| Formula | Space group | System | Functional | Remark | Result | observed |
|---|---|---|---|---|---|---|
| FeCo2Pd | C2/m | - | r2SCAN | - | net magnetization 1.82 Bohr magnetons per atom | - |
| Zn3P2 | Pn-3m | - | revTPSS | - | calculated Eg 0.00 eV | Zn3P2 (P42/nmc): band gap = 1.51 eV (300 K) |
| Li4MoFe3P4 | Amm2 | - | PBE | - | net magnetization 0.24 Bohr magnetons per atom | - |
| MgAgAs-type TiPtGe | - | - | PBEsol | - | hole effective mass mh* harmonically averaged over directions 0.644 m_e | - |
| Ga6N5P | Cm | - | PBEsol+D3 | - | volume per atom 12.6 Å³/atom | - |
| AlSbO4 | I-4 | at 1.5 GPa | revPBE | doubtful: it includes the strain energy of another functional's geometry | enthalpy with the P3121 phase taken as zero 27.05 meV per atom | - |
| FePtPdNi | Pmmm | +1% biaxial strain in the (001) plane | EAM (force field) | - | volume per atom 12.9 Å³/atom | - |
| BaMgSe2O7 | Ama2 | - | PBE | - | volume per atom 13.7 Å³/atom | - |
| ordered Cd0.5Hg0.5WO4 | P2 | - | PBE | doubtful | electron effective mass m* 1.42 m_e | - |
| Sb2SeTe2 | - | two-dimensional (2D) nanosheet, +1.2% biaxial strain in its plane | PBEsol | doubtful | conduction band minimum below the vacuum level 4.33 eV | - |
| WVO4 | Pmma | spins ferromagnetic | PBE | - | net magnetization 0.22 Bohr magnetons per atom | - |
| ordered Sn0.5Ge0.5SSe | P3m1 | - | optB88-vdW | - | volume per atom 23.8 Å³/atom | - |
| Pt5PdGe2Si | Amm2 | - | PET-OMAD-S (machine-learned potential) | - | volume per atom 14.8 Å³/atom | - |
| ordered W0.2Mo0.8 | I4/mmm | - | PBE | - | DOS within ~0.2 eV of EF 0.941 states/eV per atom | - |
| In2CuSn | P3m1 | - | PBEsol | doubtful: it includes the strain energy of another functional's geometry | enthalpy of formation 0.11 eV/atom | - |
| gamma-CuBr | F-43m | +2% biaxial strain in the (111) plane | GFN1-xTB (tight binding) | without LO-TO splitting | ω_max(Γ) 162 cm-1 | unstrained CuBr (F-43m): highest zone-centre phonon = 135 cm⁻¹ (77 K, inelastic neutron scattering) |
| Zn2SiO4 | I-42d | +6.75% shear strain between [110] and [001] | PBE | - | strain-induced change in total energy 11.09 meV per atom; shear component of the stress tensor 4.438 GPa | - |
| Pb2ZrSnO6 | I4mm | on the lattice of Pb2TiSnO6 | PBEsol | - | calculated minimum direct band gap 2.593 eV | - |
| SnSi5 | P2_1/m | +2% biaxial strain in the (001) plane, other dimensions held | LDA | - | calculated Eg 0.22 eV | - |
| WReS2Te2 | P-6m2 | - | r²SCAN+rVV10 | - | DOS within ~0.2 eV of EF 0.276 states/eV per atom | - |
| EuMoB2 | Imma | - | PBE+U | - | largest local magnetic moment (spin contribution) 6.680 Bohr magnetons | - |
| La2Ag3Pd3Al4 | Amm2 | - | PBE | - | volume per atom 19.6 Å³/atom | - |
| FePtB | Ima2 | on the lattice of FeNiB | LDA | - | net magnetization 0.46 Bohr magnetons per atom | - |
| ordered W0.5Mo0.5N | Pmm2 | +2% biaxial strain in the (010) plane, other dimensions held | SevenNet-0 (machine-learned potential) | - | strain-induced change in total energy 17.58 meV per atom; average of the two in-plane principal stresses (tension taken as positive) 13.14 GPa | - |
| Ge2N2O | Cmc2_1 | - | PBE | - | length of lattice vector a 9.432 Å; unit-cell parameter b 5.838 Å; c-axis length 5.179 Å; ρ_calc 4.408 g/cm^3; nearest-neighbor distance averaged over all atoms 1.805 Å; shortest center-to-vertex distance in the Ge coordination polyhedron 1.781 Å | a = 9.312, b = 5.755, c = 5.105 Å (time-of-flight neutron diffraction, on the paper's own axes) |
| TiWO5 | Pm | on the lattice of ZrWO5 | PBEsol | - | calculated Eg 0.78 eV | - |
| ordered Sn0.5Ge0.5Se0.25Te0.75 | Cm | -1% uniaxial strain along [001] | revPBE | - | volume per atom 31.2 Å³/atom | - |
| orthorhombic tridymite (SiO2) | C222_1 | +4.5% uniaxial strain along [010] | Tersoff (force field) | - | strain-induced change in total energy 9.280 meV per atom; uniaxial stress σ (positive in tension) 4.463 GPa | - |
| ScBi2InO6 | R-3 | - | PBE | - | electron effective mass m* 0.55 m_e | - |
| delta′-NbN | - | +1.6% uniaxial strain along [1-100] | r2SCAN | - | volume per atom 10.9 Å³/atom | unstrained NbN (P63/mmc): volume = 10.55 Å³/atom (diffraction) |
| PbSi4C5 | I-4 | - | GFN1-xTB (tight binding) | - | hole effective mass mh* harmonically averaged over directions 0.841 m_e | - |
| ordered GaSe0.625S0.375 | P3m1 | +0.5% biaxial strain in the (0001) plane | PBE+D3(BJ) | - | calculated minimum direct band gap 0.912 eV | - |